Simulation summary

[PET-MAD-S 1.6 (machine-learned potential)] Ba2N2F (C2/c), under biaxial strain of -2% in the (001) plane (remark: without LO-TO splitting): maximum zone-center phonon frequency (no LO-TO splitting) = 1331 cm⁻¹
[WC] Cs2NaAsBr2Cl4 (I4/mmm): mh* (harmonic average over directions) = 2.598 m0, highest Γ-point phonon frequency of the simulation cell = 269.2 cm⁻¹
[PET-OMat-S (machine-learned potential)] Sr2Au3Pb (R-3m) (remark: without LO-TO splitting): maximum zone-center phonon frequency (no LO-TO splitting) = 132 cm⁻¹
[PBEsol] Sc3CoAl3Si2 (P-62m): compression modulus = 115 GPa
[BEEF-vdW] BaIn2Se4 (I422): compression modulus = 23 GPa
[optB88-vdW] Nb2Tl (I4/mmm): computed energy gap = 0.00 eV
[r²SCAN+D3(BJ)-ATM] BaAgAuF6 (C2) (remark: without LO-TO splitting): maximum zone-center phonon frequency (no LO-TO splitting) = 602 cm⁻¹
[PET-OMAD-S (machine-learned potential)] hexagonal GaP, under biaxial strain of +0.5% in the (11-20) plane: atomic volume = 20.3 Å3/atom [measured: unstrained GaP (F-43m): volume = 20.24 Å³/atom (diffraction)]
[LDA] MgSr2Sb2 (P-3m1): computed energy gap = 0.00 eV
[r²SCAN] Cd2MgZn3S6 (P1): mean electronic dielectric constant ε∞ = 5.142, long-wavelength refractive index n∞ averaged over polarisation directions = 2.268
[LDA] SrAg6F8 (R-3): electron effective mass = 0.65 m0
[PET-OMat-S (machine-learned potential)] Nb3CrC4 (Pm-3m), under biaxial strain of +1% in the (001) plane (remark: without LO-TO splitting): maximum zone-center phonon frequency (no LO-TO splitting) = 578 cm⁻¹
[SCAN] Hf2InN (R-3m): N(E) within ~0.2 eV of EF = 0.356 states/eV per atom, avg. Fermi velocity vF = 4.967 10⁵ m/s
[PBEsol+D3(BJ)] BeCu2Br4 (I-42m): mh* (harmonic average over directions) = 1.143 m0
[HSE06+BSE] TiGeO4 (C2/m): electron–hole binding energy of the lowest direct excitonic state = 0.792 eV, first bright exciton energy EX = 4.263 eV, n_BSE(589 nm) = 2.302
[HSE06] Ca8SnGeP2 (I4/mmm): atomic volume = 29.9 Å3/atom
[PBEsol] B5N4P (I-4), uniaxially strained by +2.4% along [001], zero transverse strain: ΔE vs. the undeformed cell = 7.408 meV/atom, σ (uniaxial, tension positive) = 14.54 GPa
[HSE06] LaAgSeS (P3m1): computed direct band gap = 2.796 eV
[r²SCAN+D3(BJ)] ScSbSeTe2 (C2/m): ΔHf = -0.94 eV/atom
[PBEsol] Mg2LuAg (F-43m), on the lattice of Mg2LaAg: dimensionless electron–phonon coupling λel-ph = 0.532, electronic mean free path at T = 300 K = 5.775 nm
[SCAN] TiRhAl5 (P4/mmm): N(E) within ~0.2 eV of EF = 0.361 states/eV per atom
[PBEsol+D3(BJ)-ATM] Mg4TeSe3 (Pm-3m), +1% biaxial strain in the (111) plane: atomic volume = 21.2 Å3/atom
[mTASK] K3Cl2Br (P-3m1): computed direct band gap = 9.808 eV
[PET-OMAD-S+D3(BJ) (machine-learned potential)] H2InCl5 (P1): Hill-averaged shear modulus GH = 4.94 GPa, VRH-averaged elastic modulus E = 12.02 GPa, Voigt-Reuss-Hill Poisson ratio ν_VRH = 0.216